First-principles data

| Formula | Space group | System | experiment | Functional | Remark | Result |
|---|---|---|---|---|---|---|
| Hf2PtS4Se2 | C2/m, No. 12 | - | - | rVV10 | - | cell volume per atom 22.8 Å³/atom |
| TaNbMoP3 | R3, No. 146 | - | - | HSE06 | - | minimum optical phonon frequency ω_min at the Γ point (imaginary modes negative) 175.1 1/cm |
| ZrTa2C | P63/mmc, No. 194 | - | - | PBEsol | - | cell volume per atom 15.8 Å³/atom |
| Ta6CSb | R-3, No. 148 | - | - | PBEsol | - | cell volume per atom 16.7 Å³/atom |
| ZnGa3Si4 | Imm2, No. 44 | - | - | r2SCAN | - | DOS within ~0.2 eV of EF 0.369 states/eV per atom |
| ordered Ge0.2Si0.8 | C2/m, No. 12 | - | - | PBEsol | - | cell volume per atom 20.5 Å³/atom |
| RePd2PtO6 | Cmmm, No. 65 | - | - | PBEsol | - | cell volume per atom 11.2 Å³/atom |
| RuAuZn2 | Fm-3m | - | - | PBEsol | - | DOS within ~0.2 eV of EF 0.386 states/eV per atom; average Fermi velocity 5.434 10⁵ m/s; GH 66.52 GPa; E_VRH 178.1 GPa; elastic constant C11 231.6 GPa; elastic constant C12 159.8 GPa |
| rutile tin dioxide | - | (110) biaxial strain, ε = +2.4% | unstrained SnO2 (tetragonal, P42/mnm): band gap = 3.6 eV | PBEsol+D3 | - | calculated direct band gap 0.630 eV |
| LiTlS | P3m1, No. 156 | - | - | N12 | - | elastic constant C13 6.55 GPa; elastic constant C33 11.90 GPa; elastic constant C44 3.68 GPa; Poisson's ratio (Voigt–Reuss–Hill average) 0.285; speed of sound (longitudinal, polycrystalline) 2.037 km/s; polycrystalline transverse sound velocity 1.117 km/s |
| Al2SiO5 | Cmcm, No. 63 | - | Al2SiO5 (P-1): volume = 9.13 Å³/atom (diffraction) | r2SCAN | - | cell volume per atom 9.2 Å³/atom |
| Pb4ZnTeSe4 | I4/m, No. 87 | - | - | PET-OMAD-S (machine-learned potential) | - | minimum optical phonon frequency ω_min at the Γ point (imaginary modes negative) -57.52 1/cm |
| Y2ZnAl | Imm2, No. 44 | - | - | LDA | doubtful: it includes the strain energy of another functional's geometry | total energy with respect to the Fm-3m structure 65.98 meV atom⁻¹ |
| YScAu2Ge2 | P3m1 | - | - | LDA | - | cell volume per atom 18.7 Å³/atom |
| ordered AlAs0.5Sb0.5 | Pmn21, No. 31 | under an applied pressure of 4.5 GPa | - | DSH | - | calculated band gap Eg 1.39 eV |
| Cs2CaMgSb2 | P-4m2, No. 115 | - | - | r2SCAN | - | calculated direct band gap 1.674 eV |